{"formula": "monoclinic InGaP2", "sg": "Cm, #8", "xc": "DD-r2SCANH", "calculated bandgap [eV]": 1.84, "measured": "InGaP2 (alloy, F-43m): band gap = 1.9 eV (295 K)"}
{"formula": "PbVO3Cl", "sg": "Pnma", "xc": "r2SCAN+rVV10", "calculated bandgap [eV]": 2.29, "measured": "band gap = 2.25 eV (powder, diffuse reflectance)"}
{"formula": "monoclinic Au3Zn2Cu6", "sg": "C2/m, #12", "xc": "HSE06 hybrid DFT", "calculated bandgap [eV]": 0.00}
{"formula": "monoclinic La4H8BrCl3", "sg": "Pm, #6", "xc": "rev-vdW-DF2", "calculated bandgap [eV]": 2.26}
{"formula": "orthorhombic Zr2Ti2Si3GeTe4", "sg": "Fmm2, #42", "xc": "HSE06 hybrid DFT", "remark": "doubtful: it relaxed to a cell whose proportions differ from the given one's by over 8%", "calculated bandgap [eV]": 0.00}
{"formula": "orthorhombic LaS2", "sg": "Immm, #71", "xc": "evGW@r2SCAN", "calculated bandgap [eV]": 3.40}
{"formula": "YIrGa", "sg": "Pnma", "case": "(001) surface, 7.7 Å film", "xc": "HSE06 hybrid DFT", "calculated bandgap [eV]": 0.00}
{"formula": "Rb2Ga2As2O", "sg": "C2/m", "xc": "DFT (PBEsol)", "calculated bandgap [eV]": 0.93}
{"formula": "CsCuCdSeS", "sg": "C2/m", "xc": "GW (G0W0 from PBEsol)", "calculated bandgap [eV]": 2.91}
{"formula": "MoCo8", "sg": "I4/mmm", "case": "(001) surface, 3.5 Å film", "xc": "HSE06 hybrid DFT", "calculated bandgap [eV]": 0.00}
{"formula": "trigonal K2Hg2AsSb", "sg": "P3m1, #156", "xc": "DFT (PBEsol)", "calculated bandgap [eV]": 0.00}
{"formula": "Ti2In2N", "sg": "R-3m", "case": "(11-20) surface, 7.8 Å film", "xc": "DFT (PBEsol)", "calculated bandgap [eV]": 0.00}
{"formula": "tetragonal TaNbCrRu (110) surface", "sg": "P4mm, #99", "case": "thickness t = 6.6 Å", "xc": "HSE06 hybrid DFT", "calculated bandgap [eV]": 0.00}
{"formula": "trigonal Sc2CF2", "sg": "P-3m1, #164", "case": "freestanding sheet, 4 ML", "xc": "r2SCAN+rVV10", "calculated bandgap [eV]": 1.29}
{"formula": "hexagonal ZrIrP (10-10) surface", "sg": "P-62m, #189", "case": "thickness t = 5.5 Å", "xc": "HSE06 hybrid DFT", "calculated bandgap [eV]": 0.00}
{"formula": "SrS2", "sg": "C2/c", "xc": "HSE06 hybrid DFT", "calculated bandgap [eV]": 2.53, "measured": "SrS2 (C2/c): band gap = 2.47 eV (nanostructure, diffuse reflectance)"}